Experimentally, unstrained B (R-3m) has a volume of 7.32 Å³/atom (diffraction). We ran DFT-PBEsol on alpha-B (-0.75% axial strain in the [11-20] direction) and found that its V/N is 7.1 Å^3/atom. When GaAl₃BAs₅ in No. 160 is calculated with DFT-PBEsol, the V/N is 21.0 Å^3/atom.